Within r2SCAN+rVV10, Sn₂AuNi (P3̄m1) is found to have an enthalpy of formation of -0.2 eV/atom.
Cd₃Mg₂STe₄ (R3m) was studied in PET-OMAD-S (machine-learned potential), where its enthalpy of formation equals -0.6 eV/atom.
epsilon-Hf₃N₂ was studied in MS-PBEl, where its volume per atom equals 14 Å^3/atom.
Within PET-MAD-S 1.6 (machine-learned potential), Ta₃Ge₅As (C2) (remark: without LO-TO splitting) is found to have a highest-frequency Γ mode without LO–TO splitting of 244 1/cm.
Within HSEsol+SOC, SnSi₅P₈ (Pm) (remark: doubtful: the cells may differ in a second way, such as a distortion that only some of them made, so their differences needn't come from the stated change) is found to have a computed direct gap Eg,dir of 0.552 eV.
CrZrCN (R3m) was studied in PBEsol (remark: not the ground state), where its bulk modulus equals 233 GPa.
PbGe4O9 (C2) was studied in HSE06, where its unit cell dimension a equals 7.373 Å, its lattice parameter b equals 11.52 Å, its c equals 4.652 Å, its density ρ equals 5.946 g/cc, its average distance from each atom to its closest neighbor equals 1.803 Å and its β angle of the conventional unit cell equals 114.9 deg. Experimentally, it has a = 7.328, b = 11.447 Å (diffraction structure determination, on the paper's own axes). Experimentally, PbGe4O9 (otjisumeite) has a density of 5.77 g/cm³ (single crystal, calculated from X-ray cell).
Cd₂Au₄YLa₅ (I4mm) was studied in LDA (remark: doubtful: it includes the strain energy of another functional's geometry), where its enthalpy of formation equals -0.6 eV/atom.